First-principles data

compound; space group; case; measured; functional; remark; result
Ti2Ni2AlP; R3m, No. 160; -; -; DFT-LDA; -; calculated band gap 0.31 eV
IrO2; P42/mnm, No. 136; (110) plane strained biaxially by +1.5%; unstrained IrO2 (P42/mnm): volume 10.68 Å³/atom (diffraction); MACE-MPA-0 (machine-learned potential); -; average volume per atom 11.3 A^3/atom
NaCrSe2; R-3m, No. 166; -; a = 3.71, c = 20.29 Å (F5_1 type); GGA-PBEsol; -; "unit-cell parameter a 3.717 Å; cell parameter along the c axis 20.21 Å; theoretical density 4.797 g/cm^3; nearest-neighbor distance averaged over all atoms 2.636 Å; min. Na–1NN distance 2.954 Å; longest Na–neighbour distance in the first coordination sphere 2.954 Å"
BiSbSeTe2; R3m, No. 160; (0001) plane strained biaxially by +3.6%; -; PBE+D3(BJ); -; min. optical phonon freq. at Γ (imag. as negative) 43.40 cm^-1
hexagonal CdSe; -; at 4 GPa; "CdSe (cadmoselite, wurtzite type, P63mc) at ambient pressure: density 5.66 g/cm³ (X-ray density); CdSe (hexagonal, P63mc) at ambient pressure: a = 4.3, c = 7.02 Å (single crystal)"; DFT-LDA; -; "unit-cell parameter a 4.167 Å; cell parameter along the c axis 6.824 Å; theoretical density 6.193 g/cm^3; nearest-neighbor distance averaged over all atoms 2.554 Å; min. Se–1NN distance 2.554 Å; longest Se–neighbour distance in the first coordination sphere 2.557 Å"
Cd2HgS3; P3m1; +2% biaxial strain in the (0001) plane; -; DFT-LDA; -; "elastic strain energy 6.291 meV atom⁻¹; mean in-plane stress σ∥ (positive = tensile) 2.028 GPa"
Sr2TiZrO6; P4/mmm; -; -; TPSS; -; enthalpy of formation -3.27 eV per atom
LaFe2Si2; I4/mmm, No. 139; -; -; GGA-PBE; -; product of resistivity and electron mean free path along the c direction 9.157 10⁻¹⁶ Ω m²
tetragonal CsAuI3; I4/mmm, No. 139; (100) plane strained biaxially by -1.2%; -; GGA-PBE; -; "elastic strain energy 0.619 meV atom⁻¹; mean in-plane stress σ∥ (positive = tensile) -0.181 GPa"
Ca2SnTiO6; P4/mmm, No. 123; -; -; GGA-PBEsol; -; enthalpy of formation -2.65 eV per atom
MnCrGaO4; Imma, No. 74; -; -; r²SCAN; -; largest atomic spin magnetic moment 4.350 μB
GaAlBi2; P-4m2, No. 115; +1.5% [100]/[001] shear strain; -; GGA-PBE; -; min. optical phonon freq. at Γ (imag. as negative) 35.05 cm^-1
RbFeGe3O8; C2; -; -; r²SCAN; -; net spin moment 0.00 μB per atom
AuAl2; Fm-3m, No. 225; lattice fixed to that of AuIn2; unstrained AuAl2 (CaF2 type, Fm-3m): Debye temperature 297 K (calorimetric, from 1.4-4.2 K heat capacity, low-temperature calorimetry); GGA-PBEsol; -; θD from elastic constants 220.8 K
Mo2S3Se; Pmm2, No. 25; -; -; PBE+D3(BJ); -; "unit-cell parameter a 3.180 Å; b 12.27 Å; cell parameter along the c axis 5.503 Å; theoretical density 5.677 g/cm^3; nearest-neighbor distance averaged over all atoms 2.419 Å; min. Mo–1NN distance 2.390 Å"
Ba2S3; I41md, No. 109; -; -; GGA-PBEsol; -; average volume per atom 27.6 A^3/atom
Al4PbSi; R3m; -; -; GGA-PBEsol; -; density of states N(E) averaged over approximately EF ± 0.2 eV 0.421 states/eV per atom
CaB6; Pm-3m, No. 221; uniaxial ε_[001] = -2.25%, ε⊥ = 0; -; GGA-PBE; -; "elastic strain energy 7.435 meV atom⁻¹; stress along the uniaxial loading direction (positive for tension) -10.29 GPa"
AuNi3; R-3m, No. 166; -; -; GGA-PBE; doubtful: it includes the strain energy of another functional's geometry; enthalpy of formation 0.18 eV per atom
Te2SeO9; P-3m1; at 16 GPa; -; GGA-PBE; doubtful; average volume per atom 12.3 A^3/atom
GaAlO3; Cm, No. 8; (100) plane strained biaxially by -1.6%; GaAlO3 (alloy, R-3c): band gap 6.45 eV (film, XPS energy-loss onset); GGA-PBEsol; -; calculated band gap 3.31 eV
Al3GaP4; P-43m, No. 215; -; -; GW (G₀W₀@PBEsol); -; calculated direct band gap 2.202 eV
α′-Ag3In; Pm-3m, No. 221; -; -; PBE+D3(BJ); doubtful; density of states N(E) averaged over approximately EF ± 0.2 eV 0.297 states/eV per atom
Sn3PtS8; P-3m1, No. 164; -; -; rVV10; -; bulk modulus B 41 GPa